Computed values

Ag3BiS4 in I-42m / PET-MAD-S 1.6 (machine-learned potential) / volume: 25.1 Å³/atom
AgLiS in Cmme / HSE06 / volume: 19.3 Å³/atom
Cl2PoTe in C2/m / HSE06+D3(BJ) / volume: 28.0 Å³/atom
C4HfNb3 in Pm-3m / HSE06 / volume: 11.4 Å³/atom
GeIrZr in P-6m2 / optB88-vdW / volume: 17.1 Å³/atom
Ga3Ru2Sr in P6/mmm / PBEsol / volume: 18.0 Å³/atom
B1 InP / HSE06 / volume: 20.6 Å³/atom; vs lab value: InP (F-43m): volume = 25.41 Å³/atom (diffraction)
CMo3N3Nb in P3m1 / r²SCAN / volume: 10.3 Å³/atom